Calculated properties

Ta_5 on the α-cristobalite SiO2(101) surface, surface F concentration 4.9 nm⁻², lowest-energy geometry found, no chemical reaction with the support
functional: DFT-PBEsol
remark: the same calculation in r2SCAN+rVV10 missed its lab check; rests on an intact structure that is metastable against reacting with the surface
per-atom dissociation energy of the supported cluster into isolated adatoms: 5.51 eV
E_detach (one atom to an isolated adatom): 7.02 eV
excess energy per atom relative to the bulk metal: 3.32 eV
average binding energy per atom of the supported cluster, free-atom reference (positive = bound): 5.61 eV
energy cost of dividing into two surface-bound clusters with 3 and 2 atoms: 7.19 eV

monoclinic gallium(III) oxide, complex formed by an Al substitutional on Ga and a Ga vacancy, charge -1, spin 1, on the Ga site with 4 O at a mean 1.84 Å and the Ga site with 4 O at a mean 1.84 Å, about C2h symmetry, nucleus: O with 4 Ga at 1.88 to 2.10 Å, 2.73 Å from the atom with the most spin, mean of 4 alike
functional: hybrid DFT (HSE06)
integrated p spin density inside the atomic PAW sphere: 0.022 electrons

clean Ru(0001), reaction MoCl5 → MoCl5* (between the inhibitors) at a full inhibitor layer of ethanol (bound by EtOH → C2H5O* + ½ H2; 5.7 per nm²), supercell area 1.57 nm², p_gas = 10 Pa
functional: transition-state theory on optB88-vdW//r2SCAN+rVV10
remark: not checked against measurements; from a constrained structure, not a true saddle; the inhibitors move aside, over an unknown barrier; the top may be a constrained point on the way into the layer; with estimated vibrations
log10 of the backward rate constant (s⁻¹) at 400 °C: 5.7
decadic logarithm of the reaction probability per incident molecule at 400 °C: -2.1

monoclinic IGZO (InGaZnO4) [P2/m, monoclinic], Pt substitutional on Ga, Ga and Zn ordered in rows, charge +2, spin 1/2, about C1 symmetry, nucleus: Zn with 4 O at 1.94 to 2.10 Å, 3.51 Å from the atom with the most spin
functional: hybrid DFT (HSE06)
C_Q(⁶⁷Zn): 27.4 MHz
asymmetry parameter η: 0.26
Voronoi spin population of the atom: 0.009 electrons
integrated p spin density inside the atomic PAW sphere: 0.003 electrons
d contribution to the site's PAW-sphere spin magnetisation: 0.007 electrons

ring-opening step cyclo[CCCCHCHCH]* -> CCHCHCHCC* on the Ir(111) surface
functional: RPBE//rev-vdW-DF2
activation barrier relative to the adsorbed reactant: 0.97 eV

Al at a Σ3(110) twist GB in bcc Mo, one segregated atom for every 0.84 nm² of boundary
functional: DFT (r2SCAN)
remark: not checked against measurements
ΔE_seg,FS from substitutional bulk Mo, minimum-energy site on either fracture surface, negative if bound: -0.77 eV

silicon (Si), complex formed by a substitutional S atom and a Cl interstitial defect, charge 0, spin 1/2, about Cs symmetry, nucleus: Si with 4 Si at 2.35 to 2.36 Å, 5.61 Å from the atom with the most spin, mean of 2 alike
functional: DD-PBE0 on HSE06 geometries
remark: the isotropic part lacks core polarization
Fermi-contact hyperfine coupling a for silicon-29: -35.5 MHz
²⁹Si dipolar hyperfine coupling T (A∥ = a_iso + 2T): -1.75 MHz

β-silicon nitride [P6_3/m, hexagonal], complex formed by a Si antisite on the N site and a H interstitial defect, charge 0, C1 but nearly Cs symmetry, local vibrational mode: the highest of 2, mainly a stretch of Si-H
functional: DFT (r2SCAN)
harmonic wavenumber ν̃: 2257 cm⁻¹
wavenumber ν̃ in the harmonic approximation for ²H on the defect's H site: 1622 cm⁻¹
harmonic frequency with one ²⁸Si atom 1.48 Å from the defect's H replaced by ³⁰Si: 2255 cm⁻¹

F-terminated m-HfO2(-111) (18.3 F nm⁻²), reaction Hf* + 4 F* + Zn(C2H5)2(g) → Hf vacancy + HfF3(C2H5)(g) + ZnF(C2H5)(g) at a top Hf atom (originally bonded to already come out onto the surface, 6.3 Å from its site, and has 6 F), rebuilt surface geometry, in-plane cell area 1.31 nm²
functional: rev-vdW-DF2//r2SCAN+rVV10
remark: r2SCAN+rVV10 missed its lab check on which materials etch; the surface has many rebuilt forms, and lower ones may exist; the surface is metastable, as it has a lower form
ΔE_overall per atom removed: 3.25 eV

alpha-aluminum oxide, Nb substitutional on Al, q = -1, S = 3/2, n_def = 1×10²⁰ cm⁻³, without phonon–carrier scattering, orientational average
functional: r2SCAN + T-matrix and Boltzmann transport
remark: this method missed its lab check on dopants that give free carriers; the defect's scattering is probably a little low; leaves out scattering by the defect's spin or reorientation
suppression of the phonon thermal conductivity at room temperature: 28 %
additional thermal resistivity at room temperature: 10 m K/kW

anti-ReO3 copper(I) nitride
functional: rev-vdW-DF2
average volume per atom: 13.8 Å³ per atom
experiment: volume = 13.87 Å³/atom (diffraction)

cubic boron nitride, Zn substitutional on B, 1 × 10^20 defects per cm^3, each with charge +1 and 2 unpaired electrons, no phonon scattering by free carriers
functional: HSE06 (partly with r2SCAN force constants) + T-matrix and Boltzmann transport
remark: the same calculation in r2SCAN missed its lab check on dopants that give free carriers; leaves out scattering by the defect's spin or reorientation; rough, as its spin state depends on the k-points
average inverse relaxation time for phonon-defect scattering at 3 THz (mass term only): 0.50 ns⁻¹
average inverse relaxation time for phonon-defect scattering at 4 THz (mass term only): 1.9 ns⁻¹
average inverse relaxation time for phonon-defect scattering at 6 THz (mass term only): 20 ns⁻¹
average inverse relaxation time for phonon-defect scattering at 8 THz (mass term only): 240 ns⁻¹
average inverse relaxation time for phonon-defect scattering at 12 THz (mass term only): 130 ns⁻¹
average inverse relaxation time for phonon-defect scattering at 16 THz (mass term only): 67 ns⁻¹

one Ne atom on free-standing monolayer h-BN with a ten-atom hole (two fused rings) whose 8 rim atoms each carry one H, the relaxed defect's two sides differ, and one is called the upper, in its physisorption well on the upper side
functional: HSE06-D3(BJ) on r2SCAN+rVV10 geometries
calculated Γ-point band gap (94-atom sheet supercell): 5.62 eV

amorphous ternary oxide containing gallium and zinc in a mole ratio of 1 to 5, Zn atom (bonded to 5 O; 3.78 Å from the defect) at an O vacancy (charge 0; the missing O was bonded to 4 Zn; nearest metals Zn at 1.4 Å, Zn at 1.9 Å, Zn at 1.9 Å, Ga at 3.3 Å and Zn at 3.5 Å)
functional: DFT (r2SCAN)
remark: not checked against measurements; a learned potential made the glass; with the core hole its sign may differ
Zn 1s binding energy shift in the initial-state approximation, relative to the Zn mean in the pristine film: -0.30 eV
defect-induced initial-state shift in the Zn 1s binding energy of the same atom: -0.17 eV

the reaction CCO* → C2* + O* on Rh(111)
functional: r2SCAN+rVV10//rev-vdW-DF2
remark: the same calculation in rev-vdW-DF2 missed its lab check; the slab's lower magnetic state isn't used
activation barrier relative to the adsorbed reactant: 2.64 eV

polar orthorhombic Hf0.5Zr0.5O2 (space group 29) with cation-site Ca at 3.12% and compensating O vacancies on 1.56% of the O sublattice, film orientation (001), biaxial strain -2%, alloy model: one Zr16Hf15CaO63 SQS, domain state: single, tensor axes: 1 = long axis, 3 = P direction from the fluorite reference
functional: DFT (r2SCAN)
remark: not checked against measurements
C11: 428 GPa
C22: 395 GPa
C33: 418 GPa
C23: 149 GPa
C13: 137 GPa
C12: 192 GPa